Compound & Symmetry & System & Functional & Remark & Result & expt. \\
\hline
IrCoNi2Si4 & Pm & - & DFT (PBE) & - & D(E) averaged from about 0.2 eV below to about 0.2 eV above E$_F$ 0.356 states/eV per atom & - \\
AlNbO4 & Imm2 & +3% biaxial strain in the (001) plane & PET-MAD-S 1.6 (machine-learned potential) & - & mean atomic volume 16.8 Å3/atom & - \\
Mn$_2$NiLiSb$_2$ (manganese nickel lithium antimonide) & R3m & - & PET-OMat-S (machine-learned potential) & - & lowest zone-center optical phonon frequency (negative if imaginary) 64.22 cm-1 & - \\
MnBiGaTe$_4$ (manganese bismuth gallium telluride) & - & atomically thin sheet, same cell size and shape as MnBiInTe$_4$ & DFT (PBE) & - & D(E) averaged from about 0.2 eV below to about 0.2 eV above E$_F$ 0.413 states/eV per atom; electron spin polarization in an energy window around E$_F$ 21.97 %; largest local magnetic moment (spin contribution) 4.062 μB & - \\
Al$_3$As$_2$Ga$_5$Sb$_6$ & Pm & uniaxial [010] strain of +0.8% & DFT (PBEsol) & - & mean atomic volume 27.4 Å3/atom & - \\
ZrTiSn$_2$S$_8$ (zirconium titanium tin sulfide) & - & atomically thin sheet, in-plane strain: +2%, biaxial & DFT (PBE) & - & average distance from each atom to its closest neighbor 2.527 Å; height difference Δz between the highest and lowest atoms 2.911 Å; smallest first-neighbour distance of sulfur 2.469 Å; distance from S to its farthest first-shell neighbor 2.658 Å & - \\
GaAs & P63mc & on the lattice of InAs & PET-OMAD-S (machine-learned potential) & - & compression modulus 20 GPa & unstrained GaAs (F-43m): bulk modulus = 75.4 GPa (single crystal, 298 K, from single-crystal elastic constants) \\
hexagonal NW & P$\bar{6}$m2 & - & rSCAN & - & ΔE$_f$ -0.20 eV per atom & formation enthalpy = -24.5 kJ/mol (δ, WC-type, 298 K) \\
anatase TiO2 & I41/amd & -0.8% biaxial strain in the (100) plane & r2SCAN meta-GGA & - & mean atomic volume 11.3 Å3/atom & unstrained TiO2 (I41/amd): volume = 12.01 Å³/atom (diffraction) \\
Na$_2$Mn$_3$NbO$_8$ (sodium manganese niobium oxide) & R$\bar{3}$m & - & MACE-MPA-0 (machine-learned potential) & not the ground state; without LO-TO splitting & highest-frequency Γ mode without LO–TO splitting 635 cm-1 & - \\
PdSe2O5 & C2/c & -3% biaxial strain in the (010) plane, other dimensions held & HSE06@PBE & - & calculated band gap 2.40 eV & - \\
HfFeB (hafnium iron boride) & P$\bar{6}$2m & - & DFT (PBEsol) & - & mean atomic volume 11.5 Å3/atom & - \\
Mo2S3Se & P-3m1 & +2% biaxial strain in the (0001) plane & HSE06@PBE & - & calculated E$_g$^dir 1.955 eV & - \\
ordered Mg$_{0.5}$Zn$_{0.5}$O & P3m1 & -1.5% biaxial strain parallel to (0001) & HSE06@PBE & - & calculated E$_g$^dir 3.103 eV & Mg0.5Zn0.5O (alloy, P63mc): band gap = 4.5 eV (film) \\
BaBiNaO$_6$Zr & F$\bar{4}$3m & -2.4% biaxial strain parallel to (001) & PET-MAD-S 1.6+D3(BJ) (machine-learned potential) & - & strain energy 20.01 meV atom⁻¹; average in-plane stress (tensile positive) -9.692 GPa & - \\
HfO$_6$Si$_2$ & C2 & same cell size and shape as GeSi$_2$O$_6$ & DFT (PBE) & - & electron effective mass 0.52 mₑ & - \\